First-principles data

Compound & Symmetry & System & Method & Remark & Result & observed \\
\hline
orthorhombic W$_{35}$C$_{37}$ & Amm2 & H$_{\mathrm{i}}$ & DFT-r2SCAN & - & binding energy of one added H atom 0.94 eV; volume that one added H atom takes up -0.1 Å³; change of the cell's net moment with one H atom added 0.00 μB & - \\
KB4CN3 & P-6m2 & (0001) surface & DFT-r2SCAN & perhaps lowered by a distortion & surface energy 0.57 J/m² & - \\
hexagonal Co$_{4}$CsO$_{8}$ & P6$_{3}$/mmc & - & DFT-r2SCAN & - & formation energy -1.31 eV per atom & - \\
(01$\bar{1}$8)-oriented rhombohedral Cu$_{3}$La surface & R$\bar{3}$m & - & r²SCAN+rVV10 & - & surface energy 1.39 J/m² & - \\
tetragonal ZnRh$_{2}$Fe & I4/mmm & - & DFT-r2SCAN & - & density 10.21 g/cm³; energy above competing phases 21 meV/atom; cohesive energy 4.63 eV/atom; states at Fermi level 0.39 per eV per atom & - \\
(101)-oriented tetragonal In$_{4}$K surface & I4/mmm & - & DFT-r2SCAN & - & work function 2.94 eV & - \\
orthorhombic rhodium & Cmcm & - & DFT-r2SCAN & - & volume 13.9 Å³ per atom & Rh (Fm-3m): volume 13.75 Å³/atom (diffraction) \\
Nd2Zr2O7 & Fd-3m & - & DFT-r2SCAN & - & volume 13.9 Å³ per atom & volume 13.86 Å³/atom (diffraction) \\
rhombohedral Al$_{6}$Cu$_{7}$Ni & R$\bar{3}$m & - & DFT-r2SCAN & - & shear modulus 58 GPa; Young's modulus 153 GPa & - \\
monoclinic Ca$_{2}$BN$_{2}$H & P2$_{1}$/m & - & DD-r²SCANH & - & excess of the least direct gap over the band gap by DD-r2SCANH 0.00 eV & - \\
MoBO3 & R-3c & - & r²SCAN+U & - & formation energy -2.38 eV per atom & - \\
C49-titanium disilicide & - & - & HSEsol & - & magnetic moment 0.00 μB per atom & - \\
(131)-oriented monoclinic Sn$_{6}$As$_{4}$OS surface & Cm & - & DFT-r2SCAN & - & surface energy 0.32 J/m² & - \\
orthorhombic Ir$_{4}$Zr$_{3}$Si$_{4}$ & Immm & - & DFT-r2SCAN & - & density 11.04 g/cm³; energy above competing phases 43 meV/atom; cohesive energy 6.91 eV/atom; states at Fermi level 0.46 per eV per atom & - \\
KSc3O5 & C2/m & (100) surface & r²SCAN+rVV10 & - & ionization energy 4.94 eV & - \\
orthorhombic Au$_{5}$Ag$_{2}$CuPt$_{4}$ & Amm2 & - & DFT-r2SCAN & - & volume 16.2 Å³ per atom & - \\